First-principles data

GGA-PBE predicts that orthorhombic K2LiS4V (space group Fddd) has a calculated smallest direct gap of 1.556 eV. PBE0@PBE predicts that trigonal AlGa2N3 (space group P3m1) (shear strain of +4.5% between the [1-100] and [0001] directions) has a calculated smallest direct gap of 3.981 eV. When AlGa2N3 (alloy, P63mc) is measured, the band gap is 4.09 eV (film, photoluminescence peak). RPBE predicts that orthorhombic Li3O4Sb (space group Pmn21) (with the lattice vectors of Li3AsO4) has a calculated smallest direct gap of 2.813 eV. GW (G₀W₀@PBE) gives RbCdBr3 (space group Pm-3m) a calculated smallest direct gap of 2.769 eV. r2SCANh gives tetragonal Cd5S2Se2Te (space group I-4m2) (+0.75% (100) biaxial strain) a calculated smallest direct gap of 1.402 eV. HSE predicts that rhombohedral Lu2O6ScY (space group R3) has a calculated smallest direct gap of 5.917 eV. HSE06@PBE predicts that GaAlO3 (space group R-3) has a calculated smallest direct gap of 5.561 eV. In experiments on GaAlO3 (alloy, R-3c), the band gap is 6.45 eV (film, XPS energy-loss onset). WC predicts that tetragonal F2OTi (space group P4/mmm) (external pressure of 6 GPa) has a calculated smallest direct gap of 2.164 eV. HSE06@PBE predicts that trigonal C2Na2Pt (space group P-3m1) has a calculated smallest direct gap of 1.122 eV. HSE gives rhombohedral Na2NbO6Ta (space group R-3) a calculated smallest direct gap of 3.709 eV. GGA-PBE predicts that tetragonal perovskite O3PbTi has a calculated smallest direct gap of 2.912 eV. GLLB-SC gives hexagonal MoS4W (space group P-6m2) (+0.8% (0001) biaxial strain) a calculated smallest direct gap of 1.675 eV. In experiments on unstrained MoS4W (alloy, P63/mmc), the smallest direct gap is 1.85 eV (photoluminescence). GGA-PBE gives tetragonal Hf2O8SiSn (space group I-4m2) a calculated smallest direct gap of 3.594 eV. GW (G₀W₀@PBE) predicts that trigonal AlN4Y3 (space group P3m1) has a calculated smallest direct gap of 2.930 eV. HSEsol gives trigonal GaN2Sc (space group P3m1) ((11-20) biaxial strain, ε∥ = +4.5%, ε⊥ = 0) a calculated smallest direct gap of 2.775 eV. HSE gives tetragonal GaIn2P3 (space group I-4m2) a calculated smallest direct gap of 1.702 eV.